With DFT-PBEsol, we obtain for tetragonal Cs2MgCdP2 (P-4m2, no. 115) a theoretical smallest direct gap of 0.866 eV.
Calculations on NiRhF6 (R-3) with DFT-HSE06 yield a theoretical band gap of 2.00 eV.
Calculations on rhombohedral MgAl2O4 (R3m, no. 160) (uniaxial strain ∥ [11-20]: -1.2%) with HSEsol yield a theoretical band gap of 6.73 eV.
With PBEsol+DMFT, we obtain for orthorhombic Rh2Ni3 (Immm, no. 71) a largest lasting moment of a d shell in the paramagnet of 0.230 μB, a largest instantaneous moment of a d shell of 1.259 μB and a mass enhancement of the quasiparticles of 1.613.
With PET-OMat-S (machine-learned potential), we obtain for cubic TaRhCoZn (F-43m, no. 216) a volume of 14.1 Å³ per atom.
Calculations on hexagonal ZnTe (P6_3/mmc, no. 194) (initially P63/mmc) with DFT-r2SCAN (remark: doubtful: it relaxed to a cell whose proportions differ from the given one's by over 8%) yield a volume of 30.3 Å³ per atom. In the lab, ZnTe (F-43m) shows a volume of 28.22 Å³/atom (diffraction).
Calculations on Rh2O3(II)-type In2O3 (+1.2% [001]/[010] shear strain) with TPSS (remark: doubtful) yield a hole mass (harmonic mean over directions) of 1.963 m_e.
With RPA@r²SCAN, we obtain for monoclinic PbO2 (C2/m, no. 12) a formation energy of -0.90 eV per atom. Experimentally, PbO2 (β, tetragonal, P42/mnm) has a formation enthalpy of -0.9556 eV/atom (298 K).
Calculations on cubic LiTaRhTl (F-43m, no. 216) with BLYP yield an elastic constant C44 of 56.61 GPa, a Poisson's ratio (Hill average) of 0.352, a longitudinal speed of sound in a polycrystal of 3.828 km/s, a transverse speed of sound in a polycrystal of 1.828 km/s and an elastic Debye temperature of 237.8 K.
Calculations on monoclinic C5H5FIN (P2_1/m, no. 11) (pressurized to 3 GPa) with rVV10 (remark: doubtful) yield a hole mass (harmonic mean over directions) of 1.446 m_e.
Calculations on Li3NbS2Se2 (Cc) (Cc order with 67% unlike pairs) with DFT-r2SCAN yield a volume of 29.0 Å³ per atom.
With DFT-r2SCAN, we obtain for Sc2IrCu (Fm-3m) a formation energy of -0.76 eV per atom.
Calculations on monoclinic TaNb3As2P2 (C2, no. 5) (ε_biax = +4.5% in the (001) plane) with DFT-PBEsol yield a volume of 17.5 Å³ per atom.
Calculations on orthorhombic Y8C2BiAs3 (Amm2, no. 38) with DFT-PBEsol yield a density of states within about 0.4 eV of the Fermi level of 0.676 states/eV per atom.
With PET-OMat-S (machine-learned potential), we obtain for rhombohedral HfInSe2 (R-3m, no. 166) an elastic constant C44 of 3.78 GPa and a Poisson's ratio (Hill average) of 0.331.
With rSCAN, we obtain for a sheet of ZrS2 a theoretical band gap of 1.56 eV.
With r²SCAN+D3(BJ), we obtain for tetragonal LuBiO4 (I4_1/a, no. 88) an electron effective mass of 0.30 electron masses.
Calculations on cubic Laves phase ZrCo2 (ε_biax = +1.5% in the (001) plane) with HSE12 yield a density of states within about 0.2 eV of the Fermi level of 0.592 states/eV per atom, an energy relative to the unstrained cell of 3.871 meV/atom and a mean in-plane stress, positive in tension of 3.028 GPa.
With HISS, we obtain for Y3Hg4Al2 (C2/m) a density of states within about 0.2 eV of the Fermi level of 0.394 states/eV per atom.
With PET-OMat-S (machine-learned potential), we obtain for orthorhombic Ti3VO8 (C222, no. 21) (ε_biax = -2.25% in the (100) plane) an energy relative to the unstrained cell of 7.570 meV/atom and a mean in-plane stress, positive in tension of -4.668 GPa.
With LAK, we obtain for CaBi2TiO6 (R3) a hole mass (harmonic mean over directions) of 3.082 m_e.
With DFT-PBEsol, we obtain for ZrAl3-type Pd3In (I4/mmm) (-1% biaxial strain in the (001) plane) an energy relative to the unstrained cell of 1.157 meV/atom and a mean in-plane stress, positive in tension of -1.228 GPa.
With PET-OMat-S (machine-learned potential), we obtain for tetragonal Lu2GeTe (I-42d, no. 122) a volume of 36.0 Å³ per atom.
Calculations on rhombohedral Ag2TaNbO6 (R3, no. 146) with MACE-MPA-0 (machine-learned potential) (remark: without LO-TO splitting) yield a highest zone-center phonon of 868 cm⁻¹.
With DFT-PBEsol, we obtain for WMoP2Sb2 (Cm) (-1.2% biaxial strain in the (001) plane) a density of states within about 0.2 eV of the Fermi level of 0.213 states/eV per atom, an energy relative to the unstrained cell of 4.690 meV/atom and a mean in-plane stress, positive in tension of -3.553 GPa.
Calculations on tetragonal Co2Pt4AuCu (P4mm, no. 99) (ε_biax = -1.5% in the (110) plane) with DFT-HSE06 yield a magnetic moment of 0.69 μB per atom.
With DFT-PBEsol, we obtain for tetragonal FeCo8 (I4/mmm, no. 139) (uniaxial strain ∥ [100]: -2%) a volume of 10.4 Å³ per atom.
With DFT-PBEsol, we obtain for tetragonal Tl2VSCl5 (I4mm, no. 107) (ε_biax = +1% in the (001) plane) a volume of 24.1 Å³ per atom.
Calculations on B11 TiAu (P4/nmm) with DFT-PBEsol yield a volume of 16.4 Å³ per atom. In experiments on TiAu (Pm-3m), the volume is 17.23 Å³/atom (diffraction).
Calculations on triclinic C9H8BrNO2 (P-1, no. 2) with r²SCAN+D4 yield a hole mass (harmonic mean over directions) of 1.814 m_e.
With SevenNet-l3i5 (machine-learned potential), we obtain for tetragonal Fe3Al (I4/mmm, no. 139) (biaxially strained by -3% in the (001) plane, cell otherwise fixed) an energy relative to the unstrained cell of 27.69 meV/atom and a mean in-plane stress, positive in tension of -12.95 GPa.
Calculations on trigonal HfZr2S4Se2 (P-3m1, no. 164) with DFT-r2SCAN (remark: doubtful: it includes the strain energy of another functional's geometry) yield a formation energy of -1.75 eV per atom.